Be₂PH (space group No. 63), element: P / an NMR calculation (GIPAW in r2SCAN-L) / maximum ³¹P shielding span: 45 ppm
silver hexaselenohypodiphosphate (space group No. 12) / r2SCAN / net spin moment: 0.0 μ_B/atom
divanadium pentoxide (space group No. 75) / HSE06 / calculated min. direct gap: 2.63 eV; vs experiment: V2O5 (Pmmn): smallest direct gap = 2.3 eV (powder, diffuse reflectance)
Cs₄Al₂O₄(O₂) (space group No. 10), (20-1) surface plane / r2SCAN / surface energy: 0.5 J/m²
Zr2BeB3 (space group P6/mmm), spin-orbit: if heavy / r2SCAN / 300 K resistivity of 8-nm-wide square nanowires from r2SCAN, corrected for spin-orbit interaction where applicable: 24.9 micro-ohm cm
NaLi5Zn3S6 (space group P31m) / r2SCAN / atomic volume: 17 Å3/atom
Ni₂InP (space group No. 59) / PBEsol / crystallographic density Dx: 7.71 g/cc / decomposition energy ΔEd (compound minus competing phases): -24 meV/atom / density of states at the Fermi level: 0.41 per eV per atom
BaPd3Ti4O12 (space group I23) / r2SCAN / ΔHf: -2.4 eV/atom
SmAcBe₂O₅ (space group No. 14) / r2SCAN, of the electrons alone, at long wavelengths / birefringence δ: 0.065 / refractive index: 2.004
(10-17) Bi₂SF₄ surface (space group No. 160) / r2SCAN+rVV10 (remark: perhaps lowered by a distortion) / surface energy: 0.6 J/m²
NbTeI3 (space group P2/c), (100) surface / r2SCAN+rVV10 / surface energy: 0.1 J/m²
Na₂SbAsSe₄ (space group No. 5) / DD-r2SCANH with spin-orbit coupling / calculated band gap Eg: 1.0 eV
La₂RuIrB₂ (space group No. 4) / r2SCAN / ρ(300 K) for 8 nm × 8 nm wire from r2SCAN: 121.4 micro-ohm cm
Sc₂CBr (space group No. 166) / r2SCAN / G: 62 GPa / E: 150 GPa
BaCuSbF (space group No. 129) / r2SCAN+rVV10 / crystallographic density Dx: 6.33 g/cc / decomposition energy ΔEd (compound minus competing phases): 36 meV/atom / cohesive energy of the solid: 4.41 eV/atom / density of states at the Fermi level: 0.32 per eV per atom
V₂Mo₃O₁₄ (space group No. 7) / r2SCAN+U / net spin moment: 0.0 μ_B/atom
Pd₂BeB (space group No. 38) / isotropic Eliashberg theory in r2SCAN / r2SCAN-based critical temperature within the isotropic Migdal–Eliashberg formalism: 1.0 K
Pd₂CuZn₂Al (space group No. 123) / r2SCAN, for the best-conducting or the mean polarisation (remark: above a zero of ε1 at 2.99 eV that is too damped to count) / lowest plasmon energy ħω_p (highest-conductivity or averaged polarization): 15.90 eV
AgRh₂Ir₃Sb₄Te₂Se₆ (space group No. 2) / r2SCAN+rVV10 / crystallographic density Dx: 9.33 g/cc / decomposition energy ΔEd (compound minus competing phases): 37 meV/atom / cohesive energy of the solid: 4.34 eV/atom / density of states at the Fermi level: 0.02 per eV per atom
Sr₅Zr₂Ti₂NbN₁₀ (space group No. 75), wavelength: 1550, thickness: 10 / r2SCAN+rVV10 / lowest plasma energy ħω_p over all polarisations: 0.99 eV / plasma frequency anisotropy ωp,mid/ωp,max along the principal axes: 1 / width of the transparency window above the lowest plasmon: 1.75 eV / reflectance R at λ = 1550 nm: 50 % / LSPR quality factor −ε′/ε″ (λ = 1550 nm): 0.29 / CIELAB lightness: 52
Cs₂MoSiN₄ (space group No. 216), temperature: 300 / HSE06 / largest principal value of the lattice thermal conductivity tensor at 300 K (HSE06, phonon BTE): 7.17 W/(m K) / directionally averaged lattice thermal conductivity κL of the isotopically pure crystal at 300 K from the HSE06 phonon BTE: 7.24 W/(m K) / four-phonon scattering fraction for heat-carrying phonons at 300 K (BTE, HSE06): 12.9 % / phonon mean free path at 50% cumulative lattice thermal conductivity at 300 K (BTE, HSE06): 6.7 nm / κL along a at 300 K (HSE06, BTE): 7.17 W/(m K) / lattice thermal conductivity along the b axis at 300 K from the Boltzmann transport equation with HSE06: 7.17 W/(m K)
Li₂MgMo₆CN₈ (space group No. 160) / r2SCAN / calculated band gap Eg: 0.0 eV
LiIn4Se5 (space group I4/m) / r2SCAN / G: 27 GPa / E: 69 GPa
orthorhombic silicon diarsenide, non-spin-polarized / r2SCAN+rVV10 / crystallographic density Dx: 4.25 g/cc / cohesive energy of the solid: 3.75 eV/atom; vs experiment: SiAs2 (Pbam): density = 4.3 g/cm³
Rb₃Ca₂Mo₂O₈(AsO₄) (space group No. 15), temperature: 300 / HSE06 / lattice thermal conductivity along the c axis at 300 K (BTE, HSE06): 0.88 W/(m K)
GaAl₃ (space group No. 221) / r2SCAN / atomic volume: 16 Å3/atom
nitrosyl fluoride (space group No. 62) / r2SCAN+rVV10 / atomic volume: 13 Å3/atom
LiTiO(PO4) (space group Pnma) / r2SCAN+rVV10 / net spin moment: 0.0 μ_B/atom
MnCoGe (space group Pnma) / r2SCAN / absolute DOS spin polarization at EF: 84 %
CdBe₃Te₄ (space group No. 115) / r2SCAN / net spin moment: 0.0 μ_B/atom
HgSn₈ (space group No. 25), temperature: 300 / r2SCAN+rVV10 / lattice contribution to the c-axis thermal conductivity at 300 K from Boltzmann transport theory at the r2SCAN level: 1.51 W/(m K)
ZnGaGeN3 (space group C222) / r2SCAN / net spin moment: 0.0 μ_B/atom